At the HSE06 level, the (110) surface of MnFe2PdNi2 in P4/mmm (5.5 Å film) (remark: doubtful: it includes the strain energy of another functional's geometry) shows a specific surface energy of 1.70 J m-2.

At the PBEsol level, a (11-20) film of Pt2NiAg (about 8 Å thick, with Au for the outermost Ag) shows a work function Φ of 5.12 eV.

According to r2SCAN+SOC, the (101) face of Ba-Ag compound Ba5Ag in #123 (d_slab = 8.1 Å) has a work function Φ of 2.35 eV.

At the GW (G0W0 from PBE) level, the gold tin indium selenide AuSnInSe3 in #63 shows a theoretical E_gap of 0.71 eV.

At the r²SCAN level, the Mn-Pt-Cu-Ag compound Mn4Pt2CuAg in #21 (remark: not the ground state) shows an E_form of -0.30 eV per atom.

According to MACE-MPA-0 (machine-learned potential), the (101) face of magnesium gold germanide Mg5Au4Ge in #123 (d_slab = 9.5 Å) has a specific surface energy of 0.91 J m-2.

According to PBEsol, TiNbCo2Pt2Al2 in #21 has a crystal density of 10.56 g/cm³, a mean distance to the closest neighbouring atom of 2.643 angstrom, an a-axis length of 5.572 angstrom, a b lattice parameter of 7.116 angstrom, a c of 5.574 angstrom and a mean Ti–neighbor distance (12 nearest neighbors) of 2.696 angstrom.

According to PBEsol, a neutral Se vacancy in Be2SeTe in #115 (32 atoms per supercell, pure elements as reference) has a ΔE_f of 4.89 eV.

At the PBEsol level, Au substituting for Sn in cotunnite-type tin dichloride (site fraction 1/8) (remark: doubtful: it includes the strain energy of another functional's geometry) shows a substitution energy E_sub of 3.22 eV.

According to HSE06, La6C2BiSb in #225 has a cell volume per atom of 28.1 A^3/atom.

According to BLYP, W substituting for Cu in delafossite YCuO2 in #166 (site fraction 1/13) has a total magnetization of the cell of 0.999 Bohr magnetons and a largest local spin magnetic moment μ_spin of 0.570 Bohr magnetons.

According to r²SCAN, MgRh2Ni in I-4m2 has a cell volume per atom of 13.4 A^3/atom.

According to HSE06, the (10-10) face of rubidium nickel tribromide in #194 (d_slab = 18.8 Å) (remark: not the ground state) has a mean distance to the closest neighbouring atom of 2.774 angstrom, a film thickness t from the outermost nuclear positions of 16.96 angstrom and a closest atom–atom distance of 2.535 angstrom.

According to PBEsol, a slab cut parallel to the (10-10) plane of Ba-Ga compound BaGa5 (ca. 8 Å thick, outermost gallium exchanged for platinum) has a work function Φ of 3.45 eV.

At the BLYP level, the Ru-Rh-Al compound RuRhAl2 in #123 shows a cell volume per atom of 14.2 A^3/atom.

According to r²SCAN, the (110) face of silver copper gallium sulfide AgCu2GaS4 in #31 (d_slab = 9.7 Å) has a work function Φ of 5.93 eV.

At the PET-OMAD-S (machine-learned potential) level, Zr2AsN in #123 (remark: doubtful: the cell and its end members may not have kept one structure) shows a mixing energy relative to ZrN and ZrAs in the Fm-3m structure of 533.5 meV atom⁻¹.

At the PBEsol level, the (001) face of sodium acid fluoride in #58 (d_slab = 8.6 Å) shows an electron affinity of 1.37 eV.

According to MACE-MPA-0 (machine-learned potential), a neutral Co vacancy in FeCo8S8 in Fm-3m (34-atom cell, from the pure elements) has a ΔE_f of 1.03 eV.

According to r2SCAN+D3(BJ), a two-dimensional structure of indium bismuth telluride InBi2Te4 in #166 (1-layer-thick film) has an E_form of -0.23 eV per atom.

According to r2SCAN+SOC, neutral H at an interstitial site in Ta-Ir compound TaIr7 in #225 (32-site supercell, μ_Ir at the Ir-rich limit) has a ΔE_f of 0.97 eV.

At the PBEsol level, Sn substituting for Mg (site 1 of 2) in magnesium scandium selenide Mg3Sc4Se8 in #12 (site fraction 1/6) shows an a-axis length of 10.88 angstrom, a b lattice parameter of 10.88 angstrom, a c of 7.643 angstrom, an average of the 6 shortest interatomic distances from the doping site of 2.809 angstrom and a volume change per atom of 2.723 %.

According to HSE06, Sr6AsP2At3 in #12 has an E_form of -1.64 eV per atom.

According to optPBE-vdW, Cs2TeCl4I2 in #139 has an electron effective mass of 0.50 m₀.

At the r²SCAN level, the potassium nickel oxide K3NiO2 in #136 shows a largest local spin magnetic moment μ_spin of 0.845 Bohr magnetons.

According to r²SCAN, the (010) face of Ga3AlAs2Sb2 in #8 (d_slab = 8.4 Å) has a theoretical E_gap of 1.12 eV.

At the r2SCAN+D3(BJ) level, a neutral Se vacancy (site 3 of 6) in BiSbSe3 in #31 (40 atoms per supercell, pure elements as reference) shows a ΔE_f of 1.78 eV.

According to r²SCAN, Rb substituting for Sr in strontium cobalt tantalum oxide Sr2CoTaO6 in #225 (site fraction 1/8) (remark: doubtful: two programs disagree under PBEsol) has a total magnetization of the cell of 17 Bohr magnetons.

According to r2SCAN+SOC, the (001) surface of Pt7Ag5 in C2/m (20.6 Å film) (remark: doubtful: it includes the strain energy of another functional's geometry) has a specific surface energy of 1.38 J m-2.

According to r²SCAN, In2O3 in Pbcn has an E_form of -1.84 eV per atom. In experiments on In2O3 (cubic, Ia-3), the formation enthalpy is -925.79 kJ/mol (298.15 K).

At the HSE06 level, the Sr-Ca-Sn compound Sr3Ca3Sn10 in #5 shows a theoretical E_gap of 0.00 eV.

At the TASK level, Sc substituting for Ga in wurtzite GaN in P63mc (1 in 18) shows a theoretical widest band gap in the vicinity of the Fermi level of 3.137 eV and a theoretical HOMO-LUMO gap of 3.137 eV. Experiment gives undoped GaN (wurtzite, P63mc) a band gap of 3.5 eV.